monoclinic ZrHfS2Te2 (Cm, no. 8) / HSE06+D3(BJ) / calculated Eg: 0.30 eV
Zr2Al3 (P4/m), (110) surface, 4.7 Å film / HSE12s / D(E) averaged from about 0.2 eV below to about 0.2 eV above EF: 0.866 states/eV per atom
Y3ScO6 (R-3), Mo substituting for Y, 1 in 12 / HSE06 / calculated largest energy gap near the Fermi level: 3.411 eV / calculated occupied-unoccupied gap: 3.411 eV / total magnetic moment per cell: 3 μB
MoTe2 (P-6m2), sheet, 1 layer / rVV10 / calculated lowest direct band-gap energy E_dir: 1.026 eV [expt.: bulk MoTe2 (P63/mmc): smallest direct gap = 1.06 eV (spectroscopic ellipsometry)]
monoclinic AgNiLa2 (P21/m, no. 11), V_Ag[0] center, 32-atom supercell, elemental reference states / vdW-DF2 (remark: doubtful: it includes the strain energy of another functional's geometry) / formation energy: 0.83 eV
triclinic NiLiSO4F (P-1, no. 2), V_O[0] center (site 2 of 4), 32 atoms per supercell / r2SCAN+rVV10 / total magnetic moment per cell: 0.000 μB / largest atomic spin magnetic moment: 1.727 μB
tetragonal Zn3Cu2Nb (P4/mmm, no. 123), (110) facet, t_film = 6.0 Å / GAM (remark: doubtful: it includes the strain energy of another functional's geometry) / surface energy: 1.73 J/m2
tetragonal La2O (P4/mmm, no. 123) / BEEF-vdW / D(E) averaged from about 0.2 eV below to about 0.2 eV above EF: 1.054 states/eV per atom / average band velocity magnitude at EF: 3.740 10⁵ m/s
rhombohedral BiScSr2O6 (R-3, no. 148), (11-20) facet, t_film = 5.8 Å / HSEsol / calculated Eg: 2.98 eV
tetragonal CdK2GeSe4 (I-4, no. 82), (100) facet, t_film = 3.8 Å / r²SCAN / electron affinity: 3.49 eV
orthorhombic V6NbTa3Si6 (Amm2, no. 38), Pb_V center (14-fold site), 8.33% Pb-doped / PBEsol / D(E) averaged from about 0.4 eV below to about 0.4 eV above EF: 0.728 states/eV per atom
hexagonal Au3Co2Ti3 (P-62m, no. 189), (10-10) facet, t_film = 11.8 Å / LDA (remark: doubtful: it includes the strain energy of another functional's geometry) / surface energy: 2.68 J/m2
TiVS3 (P21/m), Se substituting for S (4-fold site), 1 in 18 / PET-OMat-S (machine-learned potential) / ΔE_sub: 0.51 eV
PtSSe (R-3m) / HSE06+D3(BJ) / calculated largest energy gap near the Fermi level: 0.680 eV / calculated occupied-unoccupied gap: 0.680 eV
Ga7AlAsSb7 (R3m), neutral Sb-on-Ga antisite (site 6 of 7), 48-atom cell / M11 / calculated largest energy gap near the Fermi level: 0.464 eV / calculated occupied-unoccupied gap: 0.000 eV
phenacite-type Ge3N4, Ni_Ge center, sublattice concentration 1/18 / r²SCAN / ΔE_sub: 3.63 eV
Ti2W5 (R-3m) / PBEsol / D(E) averaged from about 0.4 eV below to about 0.4 eV above EF: 0.824 states/eV per atom / Voigt–Reuss–Hill shear modulus: 93.14 GPa / Young's modulus (Voigt–Reuss–Hill average): 248.9 GPa / C11: 371.3 GPa / C12: 197.5 GPa / C13: 185.3 GPa
TiMo4S8Se2, W substituting for Mo (site 2 of 4) in a sheet, 1 in 8 / GFN1-xTB (tight binding) / calculated largest energy gap near the Fermi level: 0.356 eV / calculated occupied-unoccupied gap: 0.017 eV
cubic WV6Si (Pm-3, no. 200), Ti_V center, sublattice concentration 1/24 / HSE06 / D(E) averaged from about 0.4 eV below to about 0.4 eV above EF: 0.592 states/eV per atom
hexagonal Al3PtMg3Ge2 (P-62m, no. 189) / LDA (remark: doubtful: it includes the strain energy of another functional's geometry) / E_form: -0.50 eV per atom
hexagonal SnIrNp (P-62m, no. 189) / PBEsol / D(E) averaged from about 0.2 eV below to about 0.2 eV above EF: 2.326 states/eV per atom / spin polarisation near the Fermi level: 84.99 % / largest atomic spin magnetic moment: 3.249 μB
triclinic Mo2TiWSe7S (P1, no. 1), closely spaced impurity pair / TM (remark: doubtful: it includes the strain energy of another functional's geometry) / E_int of the pair (< 0 for attraction): 0.022 eV
tetragonal Mo5WTa (I4mm, no. 107), V_W[0] center, 35-atom supercell, elemental reference states / PBEsol / formation energy: 3.89 eV
HfZr2Rh2NiAl3 (Amm2), (010) surface, 12.1 Å film / r²SCAN / work function: 3.78 eV